First-principles data

Li2MgZnSb2 (space group P-4m2) | DSH | calculated band gap: 1.5 eV
Al4P3Sb (space group Amm2), -3.6% uniaxial strain along [100] | PBEsol | calculated band gap: 0.0 eV
ordered Sn0.5Ge0.5 (space group P-3m1, No. 164), at 1 GPa | optB88-vdW | calculated band gap: 0.0 eV
MgY3C (space group Pm-3m, No. 221), uniaxially strained by +3% along [110] | r2SCAN-L | calculated band gap: 0.0 eV
CaMg6Sc (space group P-6m2), on the lattice of CaMg6Y | LDA | calculated band gap: 0.0 eV
3R-GaSe | HSE06+D3 | calculated band gap: 1.9 eV [expt.: band gap = 2.0 eV]
alpha-AuO2F6, at 1 GPa | HSE06+D3(BJ) | calculated band gap: 2.1 eV
ordered ZnSe0.125Te0.875 (space group P-42m, No. 111) | HISS | calculated band gap: 2.6 eV
ScAuCu (space group Cmcm, No. 63) | PBEsol | calculated band gap: 0.0 eV
CaCdF4 (space group I41/amd) | PBEsol | calculated band gap: 4.3 eV
Y4HfRu (space group P4/mmm, No. 123) | PBEsol+DMFT | calculated band gap: 0.0 eV
ordered Mg0.5Zn0.5Se (space group Pmn2_1, No. 31) | RS-DDH | calculated band gap: 3.2 eV
Y2SiC2N6 (space group C2/m, No. 12) | vdW-DF-C09 | calculated band gap: 2.0 eV
La2LiCuSi2 (space group P-6m2, No. 187) | PBEsol | calculated band gap: 0.0 eV
YAgS2 (space group P2_12_12_1, No. 19), constrained to the YAgSe2 lattice | DD-r2SCANH | calculated band gap: 3.6 eV
Mg2ZnO3 (space group Cmcm) | HSE06 | calculated band gap: 4.1 eV
Ca3SeO6 (space group R-3) | HSE06 | calculated band gap: 5.1 eV
ordered Sr2AsCl0.5Br0.5 (space group P2/m, No. 10) | HSE12s | calculated band gap: 2.0 eV
ZrNi2Zn3 (space group P6/mmm, No. 191) | HSE06 | calculated band gap: 0.0 eV
ScGaBi2S6 (space group Pm, No. 6) | HSE06 | calculated band gap: 1.5 eV
Ga5P3Sb2 (space group I-4m2), on the lattice of In5P3Sb2 | r2SCAN | calculated band gap: 0.0 eV
Ag2AlGaSe2Te2 (space group C2) | B3PW91 | calculated band gap: 2.0 eV
ordered Sn0.125Ge0.25Si0.625 (space group P-42m, No. 111), +2% strain along [001], no Poisson relaxation | WC (remark: doubtful: the gap is so narrow that the bands may be crossed or inverted) | calculated band gap: 0.1 eV
B20 CoGe (space group P213) | PBEsol | calculated band gap: 0.0 eV [expt.: band gap = 0 eV (metallic, no gap)]
TiNbIn (space group I4mm, No. 107) | r2SCAN | calculated band gap: 0.0 eV
Bi2O2Se (space group I4/mmm, No. 139), uniaxially strained by +1% along [100] | DD-RSH-CAM | calculated band gap: 1.0 eV
Y2Ge (space group R-3m, No. 166) | r2SCAN | calculated band gap: 0.0 eV
Mo2SSe2Te (space group R3m), +2.4% biaxial strain in the (0001) plane, other dimensions held | LC-ωPBE | calculated band gap: 3.6 eV
ErAlO3 (space group R-3c, No. 167) | HSE06 | calculated band gap: 5.6 eV
ordered HgS0.25Se0.75 (space group P3m1, No. 156) | HSE06 | calculated band gap: 0.0 eV
chalcopyrite CuAlS2 (space group I-42d), +3% uniaxial strain along [001] | r2SCAN | calculated band gap: 2.3 eV [expt.: unstrained CuAlS2 (chalcopyrite, I-42d): band gap = 3.5 eV (298 K)]
Lu2VAsO8 (space group I-4m2) | PBEsol | calculated band gap: 3.4 eV